Calculated properties

Compound	Space group	Method	Remark	Volume [Å^3/atom]	experimental value
NiCu₂Zn₃	P4/mmm, #123	GGA-PBEsol	-	12.0	-
Zr₄GeC₂As	P6̄m2, #187	r²SCAN	-	16.5	-
Y₃Sc₂AlIn₂N₈	P2/m, #10	mBEEF	-	12.6	-
Mn3Fe6Si2Ge	Immm	GGA-PBEsol	-	10.7	-
LiAgInGaS₄	C2, #5	PET-OMAD-S (machine-learned potential)	-	21.8	-
Hf₄AuSiC₂	Amm2, #38	GGA-PBEsol	-	15.6	-
CsCuS	Cmcm	HSE	-	34.7	-
TiV₂	I4/mmm, #139	PET-MAD-S 1.6 (machine-learned potential)	-	14.7	-
Ta2NbB4	P1	r²SCAN	-	10.4	-
Au₂Cu₃	I4/mmm, #139	r²SCAN	-	13.9	-
LaAuZn₂Ge	I4mm, #107	r²SCAN	-	20.2	-
CaCuSb	P6₃/mmc, #194	GAM	-	24.4	volume 23.29 Å³/atom (diffraction)
Zn3TeSe2	I212121	GGA-PBEsol	-	21.7	-
Pd2PtAgO6	Cmmm	MACE-MPA-0 (machine-learned potential)	-	12.0	-
HfFe₂Ni₃	Imm2, #44	HSE12s	doubtful: the cell isn't fully relaxed	14.0	-
PbSnTe2	R-3m	r²SCAN	-	33.6	-
InSbSe₃	P3m1, #156	HSE06+D3	-	26.6	-
K3NaNb4O12	Im-3m	GGA-PBEsol	-	12.6	-
V₃WIr₄	Imm2, #44	GGA-PBEsol	-	13.8	-
Ca₂Pd₃Sb	P6₃/mmc, #194	PET-OMat-S (machine-learned potential)	-	20.6	-
BaLaO₂I	I4mm, #107	GGA-PBEsol	-	24.9	-
CdSiPAs	Cc, #9	GGA-PBEsol	-	22.2	-
K₂YScTe₈	P422, #89	DFT-LDA	-	31.2	-
Al₃Sb₂As	Cmcm, #63	r²SCAN	-	21.6	-